First-principles data

With r2SCAN, we obtain for indium gallium aluminum phosphide (InGaAlP3) (#156) a mass density of 3.816 g/cm3, an average distance from each atom to its closest neighbor of 2.390 Å, a unit cell dimension a of 3.961 Å, a c lattice constant of 9.749 Å and a mean P-site bond distance (CN = 4) of 2.431 Å.

Calculations on ordered Al1.5Ga0.5O3 (#148) (R-3 atomic arrangement with 29% mixed pairs) with PBEsol yield a mass density of 4.626 g/cm3, an average distance from each atom to its closest neighbor of 1.869 Å, a unit cell dimension a of 4.830 Å and a c lattice constant of 26.29 Å.

Calculations on Ru4Pd intermetallic (#164) with PBE yield a mass density of 12.06 g/cm3, an average distance from each atom to its closest neighbor of 2.651 Å, a unit cell dimension a of 2.730 Å, a c lattice constant of 21.78 Å and a mean Pd-site bond distance (CN = 12) of 2.765 Å.

In experiments on La2O3 (P-3m1), the density is 6.51 g/cm³ (theoretical full density). With PBEsol, we obtain for lanthanum oxide (La2O3) (#115) a mass density of 5.961 g/cm3, an average distance from each atom to its closest neighbor of 2.394 Å, a unit cell dimension a of 3.952 Å, a c lattice constant of 5.811 Å and a mean La-site bond distance (CN = 6) of 2.422 Å.

Calculations on AsN (Cmc21) with rev-vdW-DF2 yield a mass density of 4.969 g/cm3, an average distance from each atom to its closest neighbor of 1.912 Å, a unit cell dimension a of 2.975 Å, a unit cell dimension b of 10.15 Å, a c lattice constant of 3.938 Å and a mean N-site bond distance (CN = 3) of 1.927 Å.

Measurements on YGaO3 (P63cm) find a = 6.065, c = 11.615 Å (hexagonal). With r2SCAN, we obtain for hexagonal YGaO3 (#185) a mass density of 5.583 g/cm3, an average distance from each atom to its closest neighbor of 1.987 Å, a unit cell dimension a of 6.053 Å, a c lattice constant of 11.62 Å and a mean Y-site bond distance (CN = 7) of 2.308 Å.

Calculations on HfSnS2Se2 (#156) with rev-vdW-DF2 yield a mass density of 5.967 g/cm3, an average distance from each atom to its closest neighbor of 2.626 Å, a unit cell dimension a of 3.722 Å, a c lattice constant of 24.09 Å and a mean Hf-site bond distance (CN = 6) of 2.619 Å.

In experiments on Ge3N4 (P63/m), a = 8.032 Å (powder diffraction). In experiments on Ge3N4 (rhombohedral, R-3), the density is 5.25 g/cm³ (pycnometry). Calculations on β-Ge3N4 (#176) (P63 before optimization) with PBEsol yield a mass density of 5.247 g/cm3, an average distance from each atom to its closest neighbor of 1.837 Å, a unit cell dimension a of 8.057 Å, a c lattice constant of 3.084 Å and a d_min(Ge–any atom) of 1.835 Å.

In the lab, MnO (Fm-3m) shows a density of 5.43 g/cm³ (293 K). Calculations on manganese oxide (MnO) (#131) with PBE (remark: not the ground state) yield a mass density of 5.088 g/cm3, an average distance from each atom to its closest neighbor of 1.974 Å, a unit cell dimension a of 3.013 Å, a c lattice constant of 5.101 Å and a mean Mn-site bond distance (CN = 4) of 1.974 Å.

Experiment gives Ni (P63/mmc) a = 2.5, c = 4.09 Å (α, hcp). Experiment gives Ni (Fm-3m) a density of 8.9 g/cm³ (fibre). Calculations on hcp Ni (#194) with PBEsol yield a mass density of 9.367 g/cm3, an average distance from each atom to its closest neighbor of 2.447 Å, a unit cell dimension a of 2.447 Å, a c lattice constant of 4.014 Å and a mean Ni-site bond distance (CN = 12) of 2.451 Å.

In the lab, PbSnO3 (phase not stated) shows a density of 8.1 g/cm³. With PBEsol, we obtain for lead tin oxide (PbSnO3) (#99) a mass density of 9.034 g/cm3, an average distance from each atom to its closest neighbor of 2.137 Å, a unit cell dimension a of 4.078 Å and a mean Sn-site bond distance (CN = 5) of 2.045 Å.

Measurements on HfO2 (phase not stated) find a density of 10.2 g/cm³. Calculations on HfO2 (P42/nmc) with PBEsol yield a mass density of 10.67 g/cm3, an average distance from each atom to its closest neighbor of 2.075 Å, a unit cell dimension a of 3.570 Å, a c lattice constant of 5.141 Å and a d_min(Hf–any atom) of 2.075 Å.